Calculated properties

## GeS₂ (space group Pna2₁), on the lattice of SiS2
LAK results
theoretical band gap: 3.00 eV
measured: unstrained GeS2 (amorphous): optical gap 3.2 eV (298 K, approximate)

## Pt-Ag compound PtAg₅ (space group P4/mmm)
HSE06 hybrid DFT results
theoretical band gap: 0.00 eV

## CsCl-type CsI (space group Pm-3m), at 1 GPa
DFT-LDA results
theoretical band gap: 3.66 eV
measured: CsI (Pm-3m) at ambient pressure: band gap 6.1 eV (300 K, Tl-activated scintillator)

## delta-GaSe (space group P6₃mc), -1% uniaxial strain along [1-100]
HSE06+D3(BJ) results
theoretical band gap: 1.92 eV
measured: GaSe (P63mc): band gap 2.3 eV (film, 3 layers, 77 K, scanning tunnelling spectroscopy)

## radium barium oxide Ra₃BaO₄ (space group Cmmm), on the lattice of Ra3SrO4
optB86b-vdW results
theoretical band gap: 1.67 eV

## Hf-Ti-Mn compound HfTi₄Mn (space group C2/m), -3.6% biaxial strain in the (001) plane, other dimensions held
HSE06 hybrid DFT results
theoretical band gap: 0.00 eV

## ScGeIO6 (space group P312)
WC results
remark: doubtful: it relaxed to a cell whose proportions differ from the given one's by over 8%
theoretical band gap: 1.19 eV

## BaIr3B2 (space group P6/mmm)
LDA (VWN) results
theoretical band gap: 0.00 eV

## Au-In-Pd compound AuInPd (space group F4̄3m)
r2SCAN meta-GGA results
theoretical band gap: 0.00 eV

## KLi2AsS4 (space group I-42m)
HSE06 hybrid DFT results
theoretical band gap: 3.04 eV

## CsKBr2 (space group Fm-3m)
r2SCAN meta-GGA results
theoretical band gap: 4.87 eV

## In4SeS3 (space group Cm)
HSE06+D3(BJ) results
theoretical band gap: 1.49 eV

## Cs4AuCuAs2 (space group C2/m)
HISS results
theoretical band gap: 1.71 eV

## Rb2NaAgTiSe4 (space group C222), at 4 GPa
DFT-LDA results
theoretical band gap: 1.03 eV

## TiMoSTe₃ (space group Cm)
r2SCAN+rVV10 results
remark: doubtful: the gap is so narrow that the bands may be crossed or inverted
theoretical band gap: 0.04 eV

## Te (space group P3₁21)
HSE03 results
theoretical band gap: 0.73 eV
measured: band gap 0.34 eV (at 10 K, by optical absorption, on a single crystal)

## K2TeBr4 (space group I4/mmm)
rSCAN results
theoretical band gap: 1.93 eV

## Zr-Ta-Fe-Al compound ZrTaFeAl₃ (space group R3m)
PBEsol+DMFT results
theoretical band gap: 0.00 eV

## L12 TaRh₃ (space group Pm3̄m), -2.4% uniaxial strain along [001]
HISS+SOC results
theoretical band gap: 0.00 eV

## AlP (space group P42/mnm)
DSH results
theoretical band gap: 2.75 eV
measured: AlP (zincblende, F-43m): band gap 2.52 eV (300 K, indirect)

## Cs₂Rb₂Li₂BiSb (space group Pm)
r2SCANh results
theoretical band gap: 1.50 eV

## NbCdI4 (space group C2/m)
HISS results
theoretical band gap: 0.00 eV

## ordered CuGa₀.₅Al₀.₅Se₂ (space group I4̄), +5.4% shear strain between [110] and [001]
HSE06 hybrid DFT results
theoretical band gap: 1.69 eV
measured: unstrained CuGa0.5Al0.5Se2 (alloy): band gap 2.21 eV (single crystal, 10 K, from A exciton series, wavelength-modulated reflectivity)

## ruthenium cobalt lead oxide RuCoPbO₆ (space group P312), at 6 GPa
HSE06 hybrid DFT results
remark: doubtful
theoretical band gap: 1.16 eV